Computed values

* 2H delafossite CuGaO₂: PBE0 calculated band gap Eg 3.2 eV; vs experimental value: CuGaO2 (delafossite): optical gap 3.6 eV (direct absorption edge)
* hexagonal Li₃P, (0001) plane strained biaxially by +2%: PBEsol+D3 min. optical phonon freq. at Γ (imag. as negative) 122.9 1/cm
* WVN₂ [P6̄m2]: PET-OMAD-S (machine-learned potential) (remark: without LO-TO splitting) maximum zone-center phonon frequency (no LO-TO splitting) 597 1/cm
* Nb₂C [P3̄m1], external pressure of 6 GPa: DFT-r2SCAN bulk resistivity × MFP, basal plane 25.86 10⁻¹⁶ Ω m², ρλ figure of merit for c-axis transport 22.03 10⁻¹⁶ Ω m²
* fcc Ir, (001) plane strained biaxially by +3%: DFT (LDA) mean atomic volume 14 Å^3/atom; vs experimental value: unstrained Ir (Fm-3m): volume 14.15 Å³/atom (diffraction)
* BaCl2 [Fm-3m], on the lattice of SrCl2: GW (G₀W₀@PBE) calculated Eg^dir 7.855 eV
* delafossite YCuO₂ [R3̄m]: DFT-PBEsol min. optical phonon freq. at Γ (imag. as negative) 123.6 1/cm, lattice thermal conductivity at room temperature, averaged over x, y and z 15.46 W m-1 K-1, 300 K lattice thermal conductivity (LTC) transverse to the c axis 14.18 W m-1 K-1, κL along the c axis at room temperature 18.03 W m-1 K-1, Tr(κL)/3 at room temperature with zero isotopic mass variance 15.66 W m-1 K-1
* Cu3Au-type Pt₃Sn: DFT (LDA) near-Fermi-level density of states (DOS, window half-width ≈ 0.2 eV) 0.300 states/eV per atom, ⟨vF⟩ 3.192 10⁵ m/s
* YAuSn [P6₃mc]: DFT-r2SCAN formation enthalpy -0.9 eV per atom
* cubic BAs [F-43m], +1.5% biaxial strain in the (001) plane: SCAN harmonic average of the effective mass of holes over crystal directions 0.220 m_e, E_strain 5.653 meV atom⁻¹, mean in-plane normal stress in the tension-positive convention 4.667 GPa
* Ti₂VCN₂ [I4mm]: PET-OMAD-S (machine-learned potential) B0 270 GPa
* ordered Ga₀.₅Al₀.₅P [P3m1], external pressure of 8 GPa: PET-OMAD-S+D3(BJ) (machine-learned potential) mean atomic volume 18 Å^3/atom
* beta-SiC, -1% strain applied along the [110] axis: DFT-PBEsol mean atomic volume 10 Å^3/atom; vs experimental value: unstrained SiC (F-43m): volume 10.35 Å³/atom (diffraction)
* Sr₂H₂BrCl [P4mm]: PET-OMAD-S (machine-learned potential) B0 37 GPa
* bcc Mo, applied [001]–[110] shear of +3%: WC near-Fermi-level density of states (DOS, window half-width ≈ 0.2 eV) 0.626 states/eV per atom, ⟨vF⟩ 7.916 10⁵ m/s, ħω_p (directional average) 8.737 eV, ρ × λ (directional average) 5.954 10⁻¹⁶ Ω m², shear stress σs 3.427 GPa; vs experimental value: Mo (Im-3m): product of resistivity and mean free path 6.2 10⁻¹⁶ Ω m² (film, 295 K, by Fuchs' model, Fuchs-Sondheimer fit of resistivity against thickness); unstrained Mo (Im-3m): plasma energy 7.5 eV
* LiAg [P4/mmm], 1 + 1 superlattice: DFT-r2SCAN near-Fermi-level density of states (DOS, window half-width ≈ 0.4 eV) 0.275 states/eV per atom, ħω_p (directional average) 7.777 eV, Drude plasma frequency for light polarized in the basal plane 7.855 eV, intraband plasma energy for polarisation parallel to the c axis 7.620 eV, ρ × λ (directional average) 9.632 10⁻¹⁶ Ω m², bulk resistivity × MFP, basal plane 9.499 10⁻¹⁶ Ω m²
* LaSe [Fm3̄m], with the lattice vectors of LaSb: DFT-r2SCAN near-Fermi-level density of states (DOS, window half-width ≈ 0.2 eV) 0.855 states/eV per atom, ⟨vF⟩ 5.050 10⁵ m/s, Voigt–Reuss–Hill shear modulus 19.41 GPa, polycrystalline Young's modulus (Hill) 45.26 GPa, elastic stiffness c11 52.79 GPa, elastic stiffness c12 7.46 GPa
* alpha-alane (AlH₃), external pressure of 20 GPa: GLLB-SC conduction-band effective mass 0.36 m_e
* B2 ZrRu [Pm-3m], at 2 GPa: DFT-PBE mean atomic volume 17 Å^3/atom; vs experimental value: ZrRu (Pm-3m) at ambient pressure: volume 17.21 Å³/atom (diffraction)
* ZnSiN₂ [R3m], (0001) plane strained biaxially by +0.75%: r²SCAN+D4 calculated Eg^dir 1.114 eV
* half-Heusler HfPtGe, uniaxial ε_[001] = +2.4%, ε⊥ = 0: HSE06@PBE calculated Eg^dir 1.675 eV
* Na3As-type Na₃Sb: GLLB-SC conduction-band effective mass 0.15 m_e
* NiCu [P4/mmm], with the lattice vectors of IrCu: DFT (LDA) magnetic moment 0.1 μB/atom
* delafossite CuScO₂ [R3̄m]: DFT-PBEsol (remark: doubtful) c-axis coefficient of thermal expansion (CTE) at room temperature -2.156 ×10⁻⁶ K⁻¹
* NaZnAs [P4/nmm], (001) plane strained biaxially by -0.75%: PET-MAD-S 1.6+D3(BJ) (machine-learned potential) mean atomic volume 19 Å^3/atom
* CaMg₂Bi₂ [P3̄m1]: DFT-r2SCAN mean atomic volume 30 Å^3/atom; vs experimental value: volume 29.57 Å³/atom (173 K, diffraction)
* half-Heusler TiCoSb, external pressure of 4 GPa: DFT-PBEsol (remark: without LO-TO splitting) maximum zone-center phonon frequency (no LO-TO splitting) 277 1/cm; vs experimental value: TiCoSb (half-Heusler, F-43m) at ambient pressure: highest zone-centre phonon 264 cm⁻¹ (300 K, Raman spectroscopy)
* cubic Ag2O [Pn-3m]: DFT-PBEsol elastic stiffness c11 89.38 GPa, elastic stiffness c12 87.22 GPa, elastic stiffness c44 -2.10 GPa
* rocksalt BaTe [Fm3̄m], +1.5% strain applied along the [001] axis: DFT-PBEsol (remark: without LO-TO splitting) maximum zone-center phonon frequency (no LO-TO splitting) 97 1/cm
* B20 PtAl [P213]: DFT-PBEsol lattice parameter a 4.868 angstrom, mass per unit volume 12.78 g/cm³, mean distance to the closest neighbouring atom 2.596 angstrom; vs experimental value: a = 4.866 Å (FeSi type), density 12.8 g/cm³ (X-ray)
* rock-salt PbSe [Fm-3m], -2.4% biaxial strain in the (001) plane: DFT-PBEsol mean atomic volume 27 Å^3/atom; vs experimental value: unstrained PbSe (Fm-3m): volume 28.67 Å³/atom (298 K, diffraction)
* zincblende ZnO, (111) plane strained biaxially by -1%: DFT-PBEsol lattice parameter a 4.535 angstrom, mass per unit volume 5.799 g/cm³, mean distance to the closest neighbouring atom 1.964 angstrom, shortest center-to-vertex distance in the O coordination polyhedron 1.964 angstrom, longest center-to-vertex distance in the O coordination polyhedron 1.964 angstrom, strain perpendicular to the (111) plane 0.918 %; vs experimental value: unstrained ZnO (P63mc): density 5.6 g/cm³ (pigment); unstrained ZnO (zinc-blende, F-43m): a = 4.47 Å